Computed values

Al<sub>2</sub>BiP in I-42d, No. 122, [001] axis strained by +3%, remaining dimensions unchanged | GGA-PBEsol | strain energy E<sub>s</sub> 6.278 meV atom⁻¹ | applied uniaxial stress (σ > 0 for tension) 2.626 GPa
RbKSc2S4 in P-6m2 | HLE17 | m<sub>h</sub>* (harmonic average over directions) 0.726 m0
LaTaO4 in P2/c | HSE06+BSE (remark: doubtful) | E<sub>B</sub> of the lowest-lying direct exciton 0.909 eV | RI at 589 nm (incl. excitons) 2.165
CdCrF<sub>6</sub>Ga in P312, No. 149 | PBEsol+DMFT | computed VBM–CBM gap 3.4 eV
ordered GaP<sub>0.6</sub>Sb<sub>0.4</sub> in R3m, No. 160, using the In<sub>5</sub>P<sub>3</sub>Sb<sub>2</sub> cell parameters | HISS | computed VBM–CBM gap 0.0 eV
Al<sub>2</sub>GaSb<sub>3</sub> in R3, No. 146 | r²SCAN | E<sub>form</sub> -0.2 eV per atom
Ag<sub>5</sub>Sr in P6/mmm, No. 191, biaxially strained by -1.5% in the (11-20) plane | GGA-PBEsol | average volume per atom 21 Å³ per atom; vs experiment: unstrained Ag5Sr (P6/mmm): volume = 21.29 Å³/atom (diffraction)
TaNiTi2 in P4/mmm | HSE | bulk elastic modulus 169 GPa
Al<sub>2</sub>GaZn<sub>2</sub> in P-3m1, No. 164 | HSE | computed VBM–CBM gap 0.0 eV
Al<sub>2</sub>AsIn<sub>2</sub>Sb<sub>3</sub> in P-4m2, No. 115 | HSE | computed minimum direct energy gap 1.012 eV
CoGe<sub>4</sub>Pd in R-3m, No. 166, biaxially strained by -2% in the (0001) plane | HSE | average volume per atom 16 Å³ per atom
Al<sub>7</sub>As<sub>2</sub>Sb<sub>5</sub> in R3m, No. 160 | GGA-PBEsol | average volume per atom 27 Å³ per atom
Ba2ZnAl7 in P-4m2 | HSE03 | average volume per atom 23 Å³ per atom
NiAg5 in Cmmm | GGA-PBEsol | average DOS within approximately ±0.2 eV of the Fermi level 0.389 states/eV per atom | shear modulus (VRH average) 39.38 GPa | Hill-averaged Young's modulus 107.4 GPa | VRH Poisson's ratio 0.364 | polycrystalline longitudinal sound velocity 4.163 km s⁻¹ | speed of sound (shear waves, polycrystal) 1.925 km s⁻¹
CoH<sub>6</sub>Lu in R-3m, No. 166 | HSE06+BSE (remark: doubtful) | E<sub>B</sub> of the lowest-lying direct exciton 0.500 eV
ordered ScSi<sub>0.5</sub>Ge<sub>0.5</sub> in Amm2, No. 38, strained +3.38% in shear between [010] and [001] | N12-SX | computed VBM–CBM gap 0.0 eV